[r2SCAN+D3(BJ)] Hf3S2Se8Sn2 (space group P-3m1, #164), neutral selenium vacancy (site 3 of 4), supercell of 45 atoms (remark: doubtful: the moment doesn't fit the electron count, so bands are partly filled on this k-mesh): M_tot per cell = 1.38 Bohr magnetons, max. atomic spin moment ms = 0.224 Bohr magnetons
[r²SCAN] ordered Al0.2Sc0.8N (space group R-3m, #166), substitutional silicon on the nitrogen site (site 1 of 3), with 20% silicon: lattice parameter along the a axis = 3.149 angstrom, c-axis lattice parameter = 42.98 angstrom, mean dopant–neighbour distance over the 6 closest atoms = 2.785 angstrom, ΔV/V (per-atom volumes) = 13.71 %
[r²SCAN] CaNiO3 (space group I4/mcm), (100) surface, 10.1 Å film: spin polarization near the Fermi level = 0.03 %, max. atomic spin moment ms = 0.670 Bohr magnetons
[GGA-PBEsol] AlNbRu2 (space group Fm-3m, #225), substitutional molybdenum on the aluminum site, 1-in-8 replacement: ΔE_sub = 2.87 eV
[HISS+SOC] Ca2HgI4 (space group R-3m, #166), two-dimensional structure, 2 ML: theoretical minimum direct band gap = 4.237 eV, hole effective mass (harmonic mean over directions) = 2.451 m_0
[HSE] CrO12TeW2 (space group P1, #1), neutral oxygen self-interstitial, supercell of 32 atoms: max. displacement of host atoms = 0.437 angstrom
[GGA-PBEsol] AlO6Pb2Ta (space group R-3, #148), neutral aluminum vacancy, supercell size: 40 atoms, reference: pure elements: formation enthalpy = 11.43 eV
[GGA-PBEsol] K2HgCl4 (space group C2/m): VRH shear modulus G = 8.39 GPa, Hill Young's modulus EH = 21.98 GPa, Poisson's ratio (Voigt–Reuss–Hill average) = 0.310, longitudinal wave speed cL in a polycrystal = 2.953 km s⁻¹, S-wave velocity of the polycrystalline material = 1.548 km s⁻¹
[HSE] kesterite-type Cu2S4SnZn, substitutional calcium on the zinc site, 1-in-4 replacement: theoretical largest eigenvalue gap in the neighborhood of the Fermi level = 1.400 eV, theoretical gap between the highest occupied and lowest unoccupied levels = 1.400 eV
[PBEsol+DMFT] Ru2CoAl2 (space group I4/mmm), (001) surface, 14.0 Å film: theoretical Eg = 0.00 eV
[r2SCAN+rVV10] CrTi (space group P6_3/mmc, #194), substitutional iron on the chromium site, 1-in-18 replacement: average DOS within approximately ±0.4 eV of the Fermi level = 1.144 states/eV per atom
[GGA-PBEsol] RuSc4Zn (space group P4/mmm, #123), (110) slab, 9.1-Å-thick slab: γ_surf = 1.47 J/m2
[LDA] Cu4Ni2Y (space group I4/mmm, #139), (101) slab, 3.8-Å-thick slab: average DOS within approximately ±0.2 eV of the Fermi level = 0.545 states/eV per atom
[AM05] CoPd2Pt2 (space group I4/mmm, #139), (110) slab, 5.7-Å-thick slab: WF = 5.08 eV
[r2SCAN+rVV10] Mo2Te8VW (space group Pmm2, #25), neutral tellurium vacancy (site 3 of 4), supercell size: 24 atoms, reference: pure elements (remark: doubtful: the cell, or its vacuum, may be too small for this result): formation enthalpy = 1.98 eV
[r2SCAN+D3(BJ)-ATM] Cu7Rh3 (space group C2/m, #12), (110) slab, 3.5-Å-thick slab: average DOS within approximately ±0.2 eV of the Fermi level = 1.166 states/eV per atom
[HSE] B3CsH8 (space group Cmcm, #63), neutral hydrogen self-interstitial, supercell size: 72 atoms, reference: pure elements (remark: doubtful: it includes the strain energy of another functional's geometry): formation enthalpy = 2.49 eV
[GGA-PBEsol] Ca2Cl2CuO2 (space group I4/mmm, #139): average volume per atom = 15.6 Å3/atom; vs experiment: volume 15.99 Å³/atom (diffraction)
[PET-MAD-S 1.6+D3(BJ) (machine-learned potential)] GaLaSTe (space group Pm, #6): average volume per atom = 26.3 Å3/atom
[GGA-PBEsol] Au9Sn (space group C2/m, #12): shortest interatomic distance = 2.859 angstrom
[HSE12s] HfN6Nb3V2 (space group P3m1, #156), neutral vanadium vacancy (site 1 of 2), supercell of 48 atoms: average DOS within approximately ±0.4 eV of the Fermi level = 0.274 states/eV per atom
[r²SCAN] Ag14InSn (space group P4/mmm, #123), neutral interstitial argon atom, supercell of 32 atoms: average DOS within approximately ±0.4 eV of the Fermi level = 0.266 states/eV per atom
[MACE-MPA-0 (machine-learned potential)] HfTiCu3 (space group P4/nmm): E_f = -0.13 eV atom⁻¹
[r2SCAN+SOC] Ga2NSc6 (space group Fm-3m, #225), substitutional cadmium on the gallium site, 1-in-8 replacement: average DOS within approximately ±0.4 eV of the Fermi level = 0.838 states/eV per atom
[WC] BaMnP2Ru (space group I-4m2, #119), (100) slab, 3.9-Å-thick slab (remark: doubtful: it includes the strain energy of another functional's geometry): γ_surf = 1.50 J/m2
[LDA] ordered Hf0.8Zr0.2S0.8Se1.2 (space group Cm, #8), two-dimensional structure, 2 ML: EA = 5.42 eV
[GGA-PBEsol] V2Si2O7 (space group Fd-3m), Cl substituting for O (next to 2 Si), 1 in 28: ΔE_sub = 5.43 eV
[rVV10] ordered HfS1.25Se0.75 (space group P3m1, #156), neutral selenium vacancy (site 1 of 3), supercell size: 36 atoms, reference: pure elements: formation enthalpy = 3.40 eV
[rMS-RPBEl] BiCaLi (space group Pnma, #62), (100) slab, 3.8-Å-thick slab: EA = 1.69 eV
[SevenNet-0 (machine-learned potential)] La3PtRh2Sn3 (space group P-62m, #189), (10-10) slab, 19.4-Å-thick slab: γ_surf = 0.80 J/m2
[AM05] ordered Zr2Cu3Al0.5Ga0.5 (space group Fmm2, #42) (remark: doubtful: it includes the strain energy of another functional's geometry): E_f = -0.26 eV atom⁻¹
[GGA-PBEsol] BCoCr (space group Fmmm, #69), (110) slab, 5.3-Å-thick slab: WF = 4.48 eV